Computed values

At the HSE06 hybrid DFT level, VCoGe (space group P6$_{3}$/mmc, No. 194) ((0001) in-plane biaxial strain of -0.8%) (remark: without LO-TO splitting) shows a highest phonon wavenumber at q = 0 (without LO–TO splitting) of 318 1/cm.
At the DFT (PBEsol) level, L12 Ni$_{3}$In (remark: without LO-TO splitting) shows a highest phonon wavenumber at q = 0 (without LO–TO splitting) of 257 1/cm.
According to DFT-LDA, AlPbP (space group P3m1, No. 156) (remark: doubtful: it includes the strain energy of another functional's geometry) has a formation enthalpy of -0.2 eV per atom.
According to DSH, Al2PBi (space group I-42d) (+3% uniaxial strain along [001]) has a theoretical smallest direct gap of 1.673 eV.
At the DFT-LDA level, MgCd$_{2}$Ir$_{2}$Ag (space group I4mm, No. 107) (remark: doubtful: it includes the strain energy of another functional's geometry) shows an energy of mixing ΔE$_{mix}$ (reference states: Mg$_{3}$Ir$_{2}$Ag and Cd$_{3}$Ir$_{2}$Ag, both in space group P4/mmm) of -6.699 meV atom⁻¹.
According to SCAN, Zr$_{2}$MgAl (space group Pmmm, No. 47) has a density of states N(E) averaged over approximately E$_{F}$ ± 0.2 eV of 0.766 states/eV per atom and an average v$_{F}$ of 3.057 10⁵ m/s.
At the DFT-LDA level, Cu$_{2}$Ga$_{2}$STe$_{3}$ (space group C2, No. 5) (remark: doubtful: it includes the strain energy of another functional's geometry) shows a formation enthalpy of -0.3 eV per atom.
At the DFT (PBEsol) level, ZrMnCoGe (space group F-43m, No. 216) ((001) in-plane biaxial strain of -3%) shows an energy difference ΔE with respect to the unstrained lattice of 27.77 meV atom⁻¹ and a mean in-plane stress σ$_{∥}$ (positive = tensile) of -11.09 GPa.
According to r2SCAN+D3(BJ), InSb3SeTe5 (space group R3m) (on the lattice of BiSb3SeTe5) has a lowest optical-branch frequency at the BZ center (negative for an imaginary mode) of 11.30 1/cm.
According to DFT (PBEsol), InAl$_{3}$N$_{2}$As$_{2}$ (space group Cm, No. 8) has an atomic volume of 17 Å³/atom.
At the r2SCAN meta-GGA level, GdSiO (space group C2/m, No. 12) shows an orientationally averaged effective hole mass (harmonic average) of 0.855 mₑ, a modulus of rigidity (Hill average) of 67.16 GPa, a VRH Young's modulus of 167.2 GPa, a largest single-site spin moment (m$_{max}$) of 6.905 μB, a Voigt-Reuss-Hill Poisson ratio ν$_{VRH}$ of 0.244 and a v$_{L}$ (polycrystal) of 5.633 km s⁻¹.
According to DFT (PBEsol), ScAg$_{2}$Sb (space group P4/mmm, No. 123) has an elastic constant C$_{13}$ of 65.76 GPa, an elastic constant C$_{33}$ of 111.3 GPa, an elastic constant C$_{44}$ of 35.88 GPa, a Drude plasma energy ħω_p averaged over directions of 4.224 eV, an unscreened plasma energy in the basal plane of 4.718 eV and a c-axis Drude plasma frequency of 2.998 eV.
At the PET-OMAD-S (machine-learned potential) level, SrZrO3 (space group R3c) (remark: without LO-TO splitting) shows a highest phonon wavenumber at q = 0 (without LO–TO splitting) of 779 1/cm.
At the AM05 level, NbCr$_{2}$Si (space group Ama2, No. 40) (lattice parameters set to Ta$_{2}$NbSi values) shows a density of states N(E) averaged over approximately E$_{F}$ ± 0.2 eV of 0.864 states/eV per atom and a largest single-site spin moment (m$_{max}$) of 0.001 μB.
At the HSEsol level, ZnTiO$_{3}$ (space group P-1, No. 2) ((001) in-plane biaxial strain of +1%) shows a theoretical VBM–CBM gap of 4.9 eV. As measured, unstrained ZnTiO3 (R-3) has a band gap of 3.1 eV.
At the DFT-LDA level, Mn$_{3}$Co (space group Pmmm, No. 47) shows a net magnetization of 0.0 μB per atom.
According to HSE06 hybrid DFT, In$_{4}$GaP$_{2}$Sb$_{3}$ (space group R3m, No. 160) ((0001) in-plane biaxial strain of +1.6%) has an energy difference ΔE with respect to the unstrained lattice of 5.273 meV atom⁻¹ and a mean in-plane stress σ$_{∥}$ (positive = tensile) of 1.720 GPa.
According to HSE06 hybrid DFT, Cs$_{3}$Au$_{2}$Br (space group Immm, No. 71) (pressurized to 2 GPa) has a theoretical smallest direct gap of 3.087 eV.
At the r2SCAN meta-GGA level, PdPt$_{5}$Cu$_{2}$ (space group I4/mmm, No. 139) shows a max. Γ phonon freq. (computed cell) of 237.2 1/cm and an energy of mixing ΔE$_{mix}$ (reference states: Pd$_{3}$Cu and Pt$_{3}$Cu, both in space group Pm-3m) of -4.822 meV atom⁻¹.
According to HSE06 hybrid DFT, Cs$_{2}$AgAuTiS$_{4}$ (space group C222, No. 21) (pressurized to 0.5 GPa) has a theoretical smallest direct gap of 2.831 eV.
At the SevenNet-0 (machine-learned potential) level, AgGa$_{2}$AsTe$_{2}$ (space group I-4m2, No. 119) shows a lowest optical-branch frequency at the BZ center (negative for an imaginary mode) of 37.83 1/cm.
According to HSE06 hybrid DFT, quartz (SiO$_{2}$) (space group P3$_{2}$21, No. 154) (+1% [0001] uniaxial strain) has a theoretical VBM–CBM gap of 7.8 eV. In the lab, unstrained SiO2 (P3121) shows a band gap of 8.6 eV (XPS valence edge plus core-level electron energy loss onset).
At the DFT (PBEsol) level, V$_{3}$SnN (space group Pm-3m, No. 221) shows a density of states N(E) averaged over approximately E$_{F}$ ± 0.2 eV of 1.059 states/eV per atom, a modulus of rigidity (Hill average) of 93.19 GPa, a VRH Young's modulus of 244.7 GPa, an elastic constant C$_{11}$ of 368.7 GPa, an elastic constant C$_{12}$ of 142.3 GPa and an elastic constant C$_{44}$ of 81.81 GPa.
According to r2SCAN meta-GGA, InGa$_{2}$AlP$_{3}$N (space group Pmm2, No. 25) has an atomic volume of 19 Å³/atom.